Calculated properties

crystal, space group, case, method, remark, result, measured
Ca2ScNbO6, P4/mmm, on the lattice of Sr2ScNbO6, PBEsol, doubtful, hole mass (harmonic mean over directions) 1.357 m_e, -
SnZrO4, #65, -3% biaxial strain in the (010) plane, PBEsol, doubtful, "mean in-plane stress, positive in tension -19.36 GPa", -
wurtzite H4NF, -, +2.25% shear strain between [1-100] and [0001], r2SCAN, -, theoretical band gap 6.5 eV, -
V4TaN5, #187, -, PBEsol, doubtful, density of states within about 0.2 eV of the Fermi level 0.142 states/eV per atom, -
Ga2PAs, #156, +1.5% shear strain between [11-20] and [1-100], PET-OMat-S+D3(BJ) (machine-learned potential), -, energy relative to the unstrained cell 0.604 meV/atom; shear stress 0.621 GPa, -
HfSc3N4, Pm-3m, -, WC, -, theoretical band gap 0.0 eV, -
rock-salt lanthanum mononitride, #225, -2.4% uniaxial strain along [001], PBEsol, -, volume 18 Å³/atom, unstrained LaN (Fm-3m): volume 18.62 Å³/atom (diffraction)
CdCl2-type NiCl2, R-3m, "+2% biaxial strain in the (0001) plane, other dimensions held", rev-vdW-DF2, -, "largest spin moment on one atom 1.430 μB; energy relative to the unstrained cell 4.909 meV/atom; mean in-plane stress, positive in tension 2.359 GPa", "unstrained NiCl2 (CdCl2 type, R-3m): ordered moment 2.11 μB (for Ni)"
B1 silver monochloride, -, +2.4% biaxial strain in the (111) plane, MACE-MPA-0 (machine-learned potential), -, volume 22 Å³/atom, unstrained AgCl (Fm-3m): volume 21.33 Å³/atom (diffraction)
InAl2As2Sb, Imm2, -, PBEsol, -, shear modulus (Hill average) 31.04 GPa; Young's modulus (Hill average) 79.43 GPa, -
MgLiAs, #216, +1.5% uniaxial strain along [001], PBE, without LO-TO splitting, highest zone-center phonon 314 cm-1, -
SrTiO3, R3m, "+2.25% biaxial strain in the (11-20) plane, other dimensions held", PET-OMat-S+D3(BJ) (machine-learned potential), -, "energy relative to the unstrained cell 11.56 meV/atom; mean in-plane stress, positive in tension 6.349 GPa", -
CuAl2-type RhZr2, -, "-2.25% biaxial strain in the (001) plane, other dimensions held", PET-OMat-S (machine-learned potential), without LO-TO splitting, highest zone-center phonon 222 cm-1, -
AgTi3, #221, +2% biaxial strain in the (001) plane, PBE, -, "density of states within about 0.2 eV of the Fermi level 1.688 states/eV per atom; mean Fermi velocity 1.615 10⁵ m/s; spin polarisation near the Fermi level -15.26 %; largest spin moment on one atom 0.271 μB; energy relative to the unstrained cell 3.892 meV/atom; mean in-plane stress, positive in tension 1.860 GPa", -
BiPS4, Cmcm, -, r2SCAN, doubtful, electron effective mass 0.61 m_e, -
GaInO3, #155, +2.4% biaxial strain in the (0001) plane, PBE, -, volume 12 Å³/atom, unstrained GaInO3 (P63/mmc): volume 11.42 Å³/atom (diffraction)
GeSn7, P-43m, +1.6% uniaxial strain along [110], r2SCAN, -, volume 34 Å³/atom, -
Sn2RbP3O12, #148, +0.8% uniaxial strain along [0001], r2SCAN, -, lattice constant a 8.310 Å; lattice constant c 24.30 Å; density 4.166 g/cm³; mean distance to the nearest neighbour 1.662 Å; shortest distance from Sn to its first shell of neighbours 2.027 Å; longest distance from Sn to its first shell of neighbours 2.048 Å, "unstrained Sn2RbP3O12 (NASICON type, R-3): density 4.187 g/cm³ (single crystal, 298 K, X-ray density, single-crystal X-ray diffraction); unstrained Sn2RbP3O12 (R-3): a = 8.34, c = 24.007 Å (293 K, diffraction)"
SrBa2P2O8, #166, -, PET-MAD-S 1.6 (machine-learned potential), -, volume 14 Å³/atom, -
Ta2O5, Cmmm, +2% uniaxial strain along [010], PBEsol, -, "energy relative to the unstrained cell 4.739 meV/atom; uniaxial stress, positive in tension 5.394 GPa", -
HgZnAsI, P3m1, -, PBE+D3(BJ), -, theoretical band gap 0.0 eV, -
GeSi5N8, #166, -, WC, -, theoretical band gap 2.4 eV, -
zirconium monosulfide, #129, -2.25% biaxial strain in the (001) plane, LDA, -, volume 17 Å³/atom, unstrained ZrS (P4/nmm): volume 19.88 Å³/atom (diffraction)
Ru2ThGe2, #139, "+1.6% uniaxial strain along [110], other dimensions held", PET-OMat-S (machine-learned potential), without LO-TO splitting, highest zone-center phonon 271 cm-1, -
CuBr2, C2/m, +0.8% biaxial strain in the (001) plane, r2SCAN+D3(BJ), -, lattice constant a 7.234 Å; lattice constant b 3.487 Å; lattice constant c 6.788 Å; density 4.976 g/cm³; mean distance to the nearest neighbour 2.413 Å; shortest distance from Br to its first shell of neighbours 2.413 Å, "CuBr2 (monoclinic layered, quasi-1D chains, C2/m): a = 7.2, b = 3.5, c = 7 Å (298 K, powder XRD, on the paper's own axes); unstrained CuBr2 (monoclinic, C2/m): density 4.77 g/cm³"
AgNaO, #215, -, PBE+D3(BJ), doubtful: it includes the strain energy of another functional's geometry, formation energy -0.6 eV/atom, -
AlW3C2, #194, "-2.4% uniaxial strain along [0001], other dimensions held", LDA, -, density of states within about 0.4 eV of the Fermi level 0.630 states/eV per atom, -
CaZn2PBi, Pmmm, -, PET-MAD-S 1.6 (machine-learned potential), -, formation energy -0.5 eV/atom, -
GaSc7N8, #187, -, PBE, doubtful: it includes the strain energy of another functional's geometry, formation energy -1.6 eV/atom, -
Mo3Nb3C4, #99, -, r2SCAN, -, lattice constant a 3.133 Å; lattice constant c 12.53 Å; density 8.296 g/cm³; mean distance to the nearest neighbour 2.104 Å; shortest distance from C to its first shell of neighbours 2.049 Å; longest distance from C to its first shell of neighbours 2.216 Å, -
Mg2Zn3O5, R3m, -2% uniaxial strain along [0001], mBJ, -, hole mass (harmonic mean over directions) 1.393 m_e, -
c-zirconium(IV) oxide, -, -, LAK, -, bulk modulus 246 GPa, "ZrO2 (cubic, Fm-3m): bulk modulus 239 GPa (film, nanostructure, nanocrystalline, 5-10 nm grains, stabilizer-free, derived from indentation, nanoindentation)"